DFT results

compound & space group & system & functional & remark & result & experimental value \\
\hline
MoTaSe4 & P-6m2 & - & rev-vdW-DF2 & - & density of states within about 0.2 eV of the Fermi energy 0.441 states/eV per atom & - \\
NaBiS$_2$ & I4$_1$/amd & +3% biaxial strain in the (001) plane & GGA-PBEsol & - & lattice parameter a 5.790 Å; lattice parameter c 11.49 Å; ρ 5.107 g/cm3; average nearest-neighbor distance ⟨d$_{NN}$⟩ 2.811 Å; distance from bismuth to the closest atom in its first coordination shell 2.783 Å; distance from bismuth to the furthest atom in its first coordination sphere 2.896 Å & - \\
Hf4S5TeSe2 & Cm & - & SCAN & doubtful: the gap is so narrow that the bands may be inverted & electron effective mass m* 0.27 m_e & - \\
SnSi3C2Ge2 & Cm & - & SevenNet-l3i5 (machine-learned potential) & doubtful: it relaxed to a cell whose proportions differ from the given one's by over 8%; without LO-TO splitting & maximum zone-center phonon frequency (no LO-TO splitting) 738 1/cm & - \\
ordered Ga$_{0.5}$Al$_{0.5}$As & Cm & - & WC & doubtful: it includes the strain energy of another functional's geometry & energy relative to the Cm ordering -0.681 meV/atom & - \\
t-HfO$_2$ & - & -1.2% biaxial strain in the (100) plane & PET-MAD-S 1.6 (machine-learned potential) & without LO-TO splitting & maximum zone-center phonon frequency (no LO-TO splitting) 692 1/cm & unstrained HfO2 (P21/c): highest zone-centre phonon = 773 cm⁻¹ (Raman scattering) \\
CoZnO$_2$ & Cm & - & GGA-PBEsol & - & mean atomic volume 12 Å^3/atom & - \\
IrRhCo$_2$ & Cm & -2% uniaxial strain along [010] & optB88-vdW & - & calculated energy band gap 0.0 eV & - \\
MgZn5O6 & P3m1 & - & AM05 & - & calculated minimum direct band gap 1.005 eV & - \\
Cs$_2$LiAsBr$_6$ & P4/mmm & - & PET-MAD-S 1.6 (machine-learned potential) & without LO-TO splitting & maximum zone-center phonon frequency (no LO-TO splitting) 203 1/cm & - \\
ordered PbZr$_{0.5}$Ti$_{0.5}$O$_3$ & Pmm2 & +3% biaxial strain in the (001) plane & GGA-PBEsol & doubtful: the cells may differ in a second way, such as a distortion that only some of them made, so their differences needn't come from the stated change & electron effective mass m* 0.93 m_e & - \\
CSn$_9$ & I$\bar{4}$ & - & r²SCAN & - & density of states within about 0.2 eV of the Fermi energy 0.021 states/eV per atom & - \\
KLuS2 & R-3m & at 1 GPa & r²SCAN & - & electron effective mass m* 0.51 m_e & - \\
Cd$_3$BeS$_2$Se$_2$ & Cmm2 & - & GGA-PBEsol & - & lowest zone-center optical phonon frequency (negative if imaginary) 47.91 1/cm & - \\
ZnGeAs$_2$ & Pna2$_1$ & - & HSE06+D3(BJ) & - & calculated minimum direct band gap 0.832 eV & ZnGeAs2 (I-42d): band gap = 1.16 eV (thermal gap, extrapolated to 0 K, conductivity) \\
IrCo2Ni & Pmm2 & - & GGA-PBEsol & - & magnetic moment 1.1 μB/atom & - \\
RbBe$_2$BO$_3$F$_2$ & R32 & -3.6% biaxial strain in the (0001) plane, other dimensions held & GGA-PBEsol & - & hole eff. mass (directional harmonic avg.) 1.675 m_e; E$_{strain}$ 31.83 meV/atom; direction-averaged in-plane stress σ$_{ip}$ (positive for tension) -11.67 GPa & - \\
pyrite-type MgTe$_2$ & Pa$\bar{3}$ & +1.5% biaxial strain in the (111) plane & PET-OMat-S+D3(BJ) (machine-learned potential) & without LO-TO splitting & maximum zone-center phonon frequency (no LO-TO splitting) 227 1/cm & - \\
AgAlTe$_2$ & I$\bar{4}$2d & - & GGA-PBE & without LO-TO splitting & maximum zone-center phonon frequency (no LO-TO splitting) 301 1/cm & - \\
ordered Zr$_{0.5}$Ti$_{0.5}$N & R$\bar{3}$m & - & SevenNet-0 (machine-learned potential) & - & mean atomic volume 11 Å^3/atom & - \\
BiSb3S2Te4 & R3m & +2.4% biaxial strain in the (001) plane, other dimensions held & HSE & doubtful: the gap is so narrow that the bands may be crossed or inverted & calculated energy band gap 0.1 eV & - \\
V$_2$W$_3$C$_2$N$_3$ & Pm & +1.5% biaxial strain in the (001) plane & DFT-LDA & - & lattice parameter a 4.942 Å; unit-cell edge length b 2.782 Å; lattice parameter c 7.407 Å; ρ 12.44 g/cm3; average nearest-neighbor distance ⟨d$_{NN}$⟩ 2.129 Å; distance from tungsten to the closest atom in its first coordination shell 2.150 Å & - \\
ZnSiO$_3$ & R3c & - & PET-OMat-S (machine-learned potential) & - & G$_{VRH}$ 135.8 GPa; Young's modulus (Voigt–Reuss–Hill average) 340.5 GPa; elastic tensor component C$_{11}$ 474.2 GPa; elastic tensor component C$_{12}$ 176.5 GPa; elastic tensor component C$_{13}$ 108.2 GPa; elastic tensor component C$_{33}$ 370.6 GPa & - \\
ordered NaBiS$_{1.5}$Se$_{0.5}$ & Imm2 & +1.6% uniaxial strain along [001] & GGA-PBE & - & mean atomic volume 25 Å^3/atom & - \\